First-principles data

compound, space group, case, theory, result, experimental value
SSeSn₂, -, "2D form, uniaxial strain of -1.2% parallel to the shortest primitive vector", DFT (PBE), mean nearest-neighbour (NN) spacing 2.649 Å; thickness t measured between outermost atomic centres 2.764 Å; shortest S nearest-neighbour distance 2.590 Å; maximum first-shell bond length around sulfur 2.590 Å; in-plane transverse strain 0.635 %, -
cubic Sc2O3, Ia-3, -, DFT (r2SCAN), theoretical bandgap 4.46 eV, band gap = 6.3 eV
HfN₂V, "P6̄m2, hexagonal", -, DFT (PBEsol), stiffness matrix element C13 166.9 GPa; stiffness matrix element C33 631.7 GPa; stiffness matrix element C44 129.2 GPa; Poisson's ratio (Hill) 0.276; longitudinal sound velocity v_l (polycrystalline) 6.849 km s⁻¹; transverse wave speed c_T in a polycrystalline solid 3.811 km s⁻¹, -
Ga₂N₃Y, "P2₁/m, monoclinic", -, r2SCAN+SOC, theoretical bandgap 1.56 eV, -
RuFe, Cmmm, -, DFT (PBE), atomic volume 13.2 A^3/atom, -
Br₃Ge₂I₃Tl₂, "Cm, monoclinic", -, PET-OMat-S (machine-learned potential), atomic volume 44.1 A^3/atom, -
Zr2SeTe3, P3m1, -0.5% biaxial strain in the (0001) plane, rev-vdW-DF2, theoretical bandgap 0.00 eV, -
Ge₂NbO₆Zr, "Pmm2, orthorhombic", -, DFT (PBEsol), calculated density 5.263 g/cm^3; mean nearest-neighbour (NN) spacing 1.989 Å; unit-cell edge length a 3.969 Å; b lattice parameter 7.979 Å; c lattice constant 4.238 Å; average distance from the Nb site to its 5 nearest neighbors 1.980 Å, -